How well do first-principles methods describe BaAg2SiS4 (I-42m)?

Lattice constant a
- lab: 6.751 Å (tetragonal)
- lab: 6.756 Å (single crystal, 277 K, single-crystal XRD)
- calculated, HSE06: 6.763 Å

Band gap
- lab: 2.32 eV (powder, diffuse reflectance)
- calculated, r²SCAN: 1.42 eV
- calculated, HSE06: 2.02 eV
- calculated, r2SCAN+rVV10: 1.37 eV
- calculated, MS1: 1.38 eV
- calculated, G0W0 with spin-orbit coupling: 2.17 eV
- calculated, DD-r2SCANH with spin-orbit coupling: 2.54 eV
- calculated, DD-RSH-CAM with spin-orbit coupling: 2.59 eV
- calculated, DSH: 2.67 eV
- calculated, r2SCAN+D3(BJ): 1.40 eV
- calculated, AM05: 0.94 eV
- calculated, optB88-vdW: 0.82 eV
- calculated, PBEsol: 0.89 eV

Lattice constant c
- lab: 7.996 Å (powder X-ray diffraction)
- lab: 8.009 Å (single crystal, 277 K, single-crystal XRD)
- calculated, HSE06: 8.138 Å

Direct gap
- lab: 2.7 eV (smallest direct gap, powder, diffuse reflectance)
- calculated, r²SCAN: 1.98 eV
- calculated, r2SCAN+rVV10: 1.86 eV
- calculated, HSE06: 2.58 eV